Computed values

* TiSe2 (#60): HSE06 hybrid DFT volume 21.8 Å³/atom [measured: TiSe2 (P-3m1): volume = 21.80 Å³/atom (diffraction)]
* ordered Zn0.25Hg0.75S (#38): PET-OMAD-S (machine-learned potential) volume 24.9 Å³/atom